Crystal & Symmetry & System & measured & Method & Remark & Result \\
\hline
MnPd5P & P4/mmm & - & saturation moment per atom = 0.5714 μB (anti-CeCoIn5-type tetragonal, powder, 2 K, isothermal magnetization) & HSE12 & - & magnetic moment 0.68 μB per atom \\
MoTaGe2Si2 & C2/m, #12 & - & - & MACE-MPA-0 (machine-learned potential) & without LO-TO splitting & highest zone-center phonon 322 cm⁻¹ \\
PdSr2H4 & I4/mmm, #139 & - & - & PBEsol & - & volume 14.3 Å³ per atom \\
Al3Ni2 & I4/mmm, #139 & - & - & HSE06 & - & volume 12.5 Å³ per atom \\
palladium(II) selenide & P4_2/mmc, #131 & at a pressure of 1.5 GPa & PdSe (P42/m) at ambient pressure: band gap = 0.2 eV (thermal gap) & vdW-DF3-opt1 & - & calculated band gap 0.00 eV \\
Al2BP2As & P3m1, #156 & under biaxial strain of -1.5% in the (10-10) plane, other dimensions fixed & - & GW (G0W0@r²SCAN) & - & calculated band gap 1.82 eV \\
SnAlLu & P-6m2, #187 & - & - & HSE06 & doubtful & mean Fermi velocity 6.208 10⁵ m/s \\
Hf2VNbN4 & P3m1 & - & - & r2SCAN & - & formation energy -1.46 eV per atom \\